[PET-OMAD-S (machine-learned potential)] YSc₂InN₄ (space group Cm): formation energy = -1.43 eV/atom
[PBE+D3(BJ)] CuI₂ (space group P4/mmm): formation energy = -0.08 eV/atom
[PBE] ZnCdSn₂O₄ (space group Amm2): formation energy = -1.07 eV/atom
[PBE] In₂Al₂GaSb₅ (space group C2): formation energy = -0.16 eV/atom
[LDA] SrLaC₁₂ (space group P4/mmm) (remark: doubtful: it includes the strain energy of another functional's geometry): formation energy = 1.61 eV/atom
[PBEsol] 21R-SiC (remark: doubtful: it includes the strain energy of another functional's geometry): formation energy = -0.27 eV/atom [experiment: SiC (F-43m): formation enthalpy = -73.1 kJ/mol (give or take 0.033, at 298 K)]
[r2SCAN] ZrSi₃C₂Ge₂ (space group Amm2): formation energy = 0.16 eV/atom
[PET-OMat-S (machine-learned potential)] Nb₃Ru₂Al₇ (space group Fmmm): formation energy = -0.26 eV/atom
[rSCAN] Ba₂SrTi₃O₉ (space group Cm) (remark: doubtful: it includes the strain energy of another functional's geometry): formation energy = -3.47 eV/atom
[PET-OMat-S (machine-learned potential)] Co3PdNi3 (space group R3): formation energy = 0.03 eV/atom
[revPBE] La₂TiScO₆ (space group P4/mmm) (remark: doubtful: it includes the strain energy of another functional's geometry): formation energy = -3.27 eV/atom
[PBE+U] Cs₄Mn₃ZnF₁₂ (space group R3̄m): formation energy = -2.94 eV/atom